Ga$_2$Nb$_5$V [No. 115]
functional: r²SCAN
volume: 16.8 Å³ per atom

Ag$_3$Ge [No. 51], ISPIN = 1
functional: r²SCAN
volume: 19.0 Å³ per atom

As$_2$GeTe$_4$ [No. 166]
functional: r2SCAN+rVV10
volume: 27.5 Å³ per atom

O$_4$SnW [No. 52]
functional: HSE
volume: 13.9 Å³ per atom
measured: volume = 13.65 Å³/atom (diffraction)